First-principles data

| compound | space group | case | theory | V/N [A^3/atom] | experimental value |
|---|---|---|---|---|---|
| Sr2HgGe | P4/mmm | P4/mmm order with 67% unlike pairs | r2SCAN | 29.6 | - |
| SrTiAs2O8 | C2/c | - | PBEsol | 14.0 | - |
| Sn2SeSO10 | C2 | at 6 GPa | SevenNet-0+D3(BJ) (machine-learned potential) | 12.7 | - |
| La2MnPt3As4 | P-4m2 | magnetic moments reversed on every other (100) plane | PBEsol | 19.1 | - |
| ScSi2 | Cmcm | - | HSE06 | 16.6 | ScSi2 (P6/mmm): volume = 15.02 Å³/atom (diffraction) |
| CsNa2TaSe3O | Cm | at a pressure of 3 GPa | PET-OMat-S (machine-learned potential) | 26.2 | - |
| AgH4WNTe4 | I-4 | - | MACE-MPA-0+D3(BJ) (machine-learned potential) | 20.4 | - |
| Ag2CrGaO4 | C2/m | - | r2SCAN | 12.0 | - |
| L12 Pt3Sn | Pm-3m | -2% uniaxial strain along [111] | revTPSS | 15.9 | unstrained Pt3Sn (Pm-3m): volume = 16.00 Å³/atom (diffraction) |
| Ti3PtS8 | R-3m | +1.5% biaxial strain in the (0001) plane | rev-vdW-DF2 | 19.8 | - |
| C20H10N4S2 | P-1 | at a pressure of 3 GPa | r2SCAN+D3(BJ) | 9.6 | - |
| Ta2RuCo | P4/mmm | at 8 GPa | PBEsol | 14.3 | - |